## orthorhombic NiPd₃AuHgAl₃ (Amm2, No. 38)
r²SCAN results
magnetic moment: 0.00 μB/atom

## tetragonal Cs₃Sn₂Cl₇ (I4/mmm, No. 139)
HSE results
calculated minimum direct band gap: 1.76 eV

## hexagonal NaAl₂O₂N (P6₃/mmc, No. 194), face: (0 0 1)
r2SCAN, with faces that a learned potential relaxed and DFT didn't results
E_form of a 5 nm particle from MLFF-relaxed slabs not re-relaxed in DFT: -2.217 eV atom⁻¹

## TiAs2O7 (C2)
r²SCAN results
cell volume per atom: 12.7 Å^3/atom
observed: TiAs2O7 (C2/c): volume = 12.46 Å³/atom (298 K, diffraction)

## Ga2BAs3 (P42/mnm), (100) surface
r²SCAN results
surface energy: 0.50 J m-2

## trigonal Co₈NiCu₆ (P3m1, No. 156), (0001) slab
r²SCAN results
E_ads(H) from r2SCAN: -0.31 eV
E_ads(S) from r2SCAN: -1.28 eV
E_ads(H) − E_ads(S) (r2SCAN): 0.96 eV

## BaCu9Al4 (Ima2)
r²SCAN results
cell volume per atom: 14.9 Å^3/atom

## monoclinic PtSnGe (P2₁/c, No. 14)
r²SCAN results
calculated VBM–CBM gap: 0.00 eV

## Mg9HgAl4Se16 (C2)
the study of doping limits (r2SCAN, against HSE06's band edges) results
n-type doping limit below the CBM: 0.91 eV
p-type doping limit relative to the valence band maximum: 0.65 eV
min(n-type doping limit below CBM, p-type doping limit above VBM): 0.65 eV

## orthorhombic BiMoO₄Cl (Pca2₁, No. 29)
HSE results
calculated VBM–CBM gap: 3.25 eV

## W4BeB4 (Cmcm), (101) surface
r²SCAN results
surface energy: 2.45 J m-2

## O3-NaScO₂
r²SCAN results
modulus of elasticity in shear: 80 GPa
Young's modulus: 194 GPa